{"formula": "B2 YAu", "xc": "RPBE", "unit-cell edge length a [Å]": 3.641, "measured": "a = 3.559 Å (diffraction)"}
{"formula": "calcite-type iron borate", "xc": "LAK", "unit-cell edge length a [Å]": 4.653, "cell parameter along the c axis [Å]": 14.668, "measured": "a = 4.626, c = 14.496 Å (calcite structure)"}
{"formula": "D03 trimanganese silicide", "xc": "AM05", "remark": "in its own antiferromagnetic order", "net magnetic moment μ [Bohr magnetons per atom]": 0.0}
{"formula": "TlSe-type thallium monosulfide", "xc": "vdW-DF3-opt2", "unit-cell edge length a [Å]": 7.768, "cell parameter along the c axis [Å]": 6.892, "measured": "a = 7.79, c = 6.8 Å (TlSe type (B37), tetragonal, X-ray diffraction)"}
{"formula": "barium nickel tantalate (Ba3NiTa2O9)", "sg": "P-3m1", "xc": "DFT-PBE", "formation energy per atom [eV atom⁻¹]": -2.7}
{"formula": "fcc copper", "xc": "rVV10", "c33 [GPa]": 174, "c44 [GPa]": 75.8, "c66 [GPa]": 75.8, "measured": "C44 = 75.7 GPa (fcc), C66 = 75.2 GPa (single crystal)"}
{"formula": "BiO(IO3)", "sg": "Pca21", "xc": "hybrid DFT (HSE06)", "unit-cell edge length a [Å]": 5.663, "lattice constant b [Å]": 11.152, "cell parameter along the c axis [Å]": 5.748, "measured": "a = 5.658, b = 11.039, c = 5.748 Å (296 K, diffraction, on the paper's own axes)"}
{"formula": "CsLaP4O12", "sg": "P21", "xc": "PBE0", "formation energy per atom [eV atom⁻¹]": -2.6}
{"formula": "calcium metavanadate (CaV2O6)", "sg": "C2/m", "xc": "DFT-PBEsol", "average volume per atom [Å³ per atom]": 15}
{"formula": "tetragonal BiOCl", "sg": "P4/nmm", "xc": "revPBE", "remark": "it relaxed far from the starting structure", "maximum phonon frequency at Γ with the non-analytical term correction [cm⁻¹]": 503}
{"formula": "CeAl2", "sg": "Fd-3m", "xc": "HSEsol", "μ_spin(Ce) [μB]": 1.11, "measured": "ordered moment = 0.53 μB (for Ce)"}
{"formula": "neodymium orthoferrite (NdFeO3)", "sg": "Pnma", "xc": "hybrid DFT (HSE06)", "formation energy per atom [eV atom⁻¹]": -2.7, "measured": "formation enthalpy = -1358 kJ/mol (298.15 K, solid-state electrochemical cells and DSC)"}